DFT results

With DFT (PBEsol), we obtain for orthorhombic C4Si3Ti (space group Pmm2) ((001) biaxial strain, ε = -0.5%) a static permittivity of 15.0.

When O2Te (P41212) is measured, the static permittivity is 23.4 (single crystal, 298 K). Calculations on gamma-O2Te (space group P2_12_12_1) with r2SCAN meta-GGA yield a static permittivity of 15.2.

With DFT (PBEsol), we obtain for rhombohedral BiF6K2Rb (space group R3) ((11-20) plane strained biaxially by +3%, remaining dimensions unchanged) a static permittivity of 7.2.

Calculations on Rb2AgRhH6 (space group P-3m1) (-4.5% biaxial strain in the (0001) plane, other dimensions held) with r2SCAN+D3(BJ)-ATM yield a static permittivity of 7.4.

In the lab, unstrained GeO2 (P42/mnm) shows a static permittivity of 14.5 (single crystal, in the basal plane, infrared reflectance). Calculations on argutite (GeO2) (+1.8% shear deformation between [001] and [100]) with r2SCAN meta-GGA yield a static permittivity of 12.9.

Calculations on AuRhS2 (space group R-3m) with r2SCAN meta-GGA yield a static permittivity of 12.8.

With DFT (PBEsol), we obtain for triclinic S3Se2TeZn6 (space group P1) a static permittivity of 10.1.

Calculations on trigonal CaMg7O8 (space group P3m1) with r2SCAN meta-GGA yield a static permittivity of 6.1.

With DFT (PBEsol), we obtain for orthorhombic CNNaO (space group Cmcm) a static permittivity of 5.6.

In the lab, O2Si (P3221) shows a static permittivity of 4.6 (α-quartz, single crystal). Calculations on alpha-quartz O2Si (space group P3_221) with DFT (PBEsol) yield a static permittivity of 4.6.

Calculations on monoclinic Li3PSSe3 (space group Cm) with DFT (PBEsol) yield a static permittivity of 8.1.

Calculations on cubic CaF6Ti (space group Fm-3m) with r2SCAN meta-GGA yield a static permittivity of 5.9.